formula & symmetry & case & functional & remark & result & experiment \\
\hline
orthorhombic Ir3FeHf2 & Cmmm & - & DFT-PBEsol & - & softest optical mode frequency at q = 0 (negative if unstable) 77.77 cm^-1 & - \\
monoclinic MnCrSe4 & C2/m & - & DFT-r2SCAN & - & magnetic moment 0.88 Bohr magnetons per atom & - \\
triclinic C6H2B2Cl2O4 & P-1 & at 2 GPa & r2SCAN+D3(BJ)-ATM & - & effective mass of electrons 1.58 m0 & - \\
tetragonal AlPd8 & I4/mmm & at 1.5 GPa & DFT-r2SCAN & - & electronic DOS in a window of about ±0.2 eV centered on the Fermi energy 1.026 states/eV per atom & - \\
orthorhombic Au5Co2Si & Pbam & - & PBEsol+DMFT & - & largest persistent d-electron local moment in the paramagnet 0.687 μB; largest equal-time local magnetic moment of any d shell 1.519 μB; quasiparticle mass renormalization 2.261 & - \\
triclinic C10H24Cu2N4O8 & P-1 & - & TPSS & not the ground state & highest spin moment of any atom 0.000 μB & - \\
tetragonal NiMoTi2 & P4/mmm & - & DFT-r2SCAN & - & mass density 7.134 g/cc; average nearest-neighbor distance ⟨dNN⟩ 2.662 Å; lattice parameter along the a axis 3.112 Å; unit-cell parameter c 6.019 Å; average distance from the Ni site to its 14 nearest neighbors 2.838 Å & - \\
rhombohedral Zn3Mg2SSe4 & R3m & - & HLE17 & - & computed lowest direct band-gap energy E_dir 2.615 eV & - \\
monoclinic NbZr5C5 & C2/m & - & DFT-PBEsol & - & E_form -0.83 eV per atom & - \\
cubic ZnFe3 & Fm-3m & - & SevenNet-l3i5 (machine-learned potential) & - & mean atomic volume 11.9 Å^3/atom & - \\
orthorhombic Al4Ag5 & Immm & under biaxial strain of +2.4% in the (010) plane & DFT (LDA) & - & computed energy band gap 0.00 eV & - \\
Ag2InBi3 & Amm2 & - & MGGAC & - & computed energy band gap 0.00 eV & - \\
tetragonal Zn5ZrSc4 & P4/mmm & - & DFT-r2SCAN & - & second-order elastic constant C33 123.1 GPa; second-order elastic constant C44 77.05 GPa; isotropic Poisson ratio (VRH) 0.260; isotropic aggregate VP 5.353 km s⁻¹; speed of sound (shear waves, polycrystal) 3.048 km s⁻¹; ΘD (elastic) 381.8 K & - \\
cubic Tl6Zr & Fm-3m & - & DFT-PBEsol & - & mean atomic volume 27.2 Å^3/atom & - \\
orthorhombic PdSc & Cmmm & - & CHGNet 0.3.0 (machine-learned potential) & - & mean atomic volume 18.2 Å^3/atom & PdSc (Pm-3m): volume = 17.69 Å³/atom (diffraction) \\
rhombohedral BiPb2I & R-3m & - & DFT-PBEsol & - & compression modulus 35 GPa & - \\
orthorhombic ZnTa2 & Fmmm & -1% uniaxial deformation along [010] & DFT-r2SCAN & - & longest Ta–neighbour distance in the first coordination sphere 3.594 Å; average transverse strain 0.327 % & - \\
rhombohedral ZrPbN2 & R-3m & - & GW (G₀W₀@HSE06) & - & computed energy band gap 0.43 eV & - \\
tetragonal AlAgTe2 & I-42d & under biaxial strain of +1.5% in the (100) plane & DFT-PBEsol & - & hole effective mass (harmonic mean over directions) 0.233 m0; strain energy 2.049 meV/atom; avg. in-plane stress (+ = tension) 0.771 GPa & - \\
cubic Ga6Sr4O12S & I-43m & +2.25% (001) biaxial strain, out-of-plane dimension fixed & DFT-r2SCAN & - & strain energy 9.277 meV/atom; avg. in-plane stress (+ = tension) 3.667 GPa & - \\
TaNbWMo & F-43m & - & HISS & - & electronic DOS in a window of about ±0.2 eV centered on the Fermi energy 0.651 states/eV per atom; average Fermi velocity 7.298 10⁵ m/s & - \\
rhombohedral PdCoSi4 & R-3m & - & DFT-HSE06 & doubtful: it includes the strain energy of another functional's geometry & E_form -0.30 eV per atom & - \\
monoclinic Y5LaAs6 & C2/m & under biaxial strain of +2% in the (010) plane & DFT-r2SCAN & - & lattice parameter along the a axis 7.359 Å; unit-cell parameter b 12.35 Å; unit-cell parameter c 7.359 Å; mass density 5.440 g/cc; average nearest-neighbor distance ⟨dNN⟩ 2.933 Å; min. As–1NN distance 2.906 Å & - \\
B2 TiRu & Pm-3m & -1.5% uniaxial strain along [111] & DFT-r2SCAN & - & optical reflectivity at a wavelength of 589 nm 59.46 %; imaginary part of the refractive index at 589 nm 3.376; refractive index at a wavelength of 193 nm 0.856 & - \\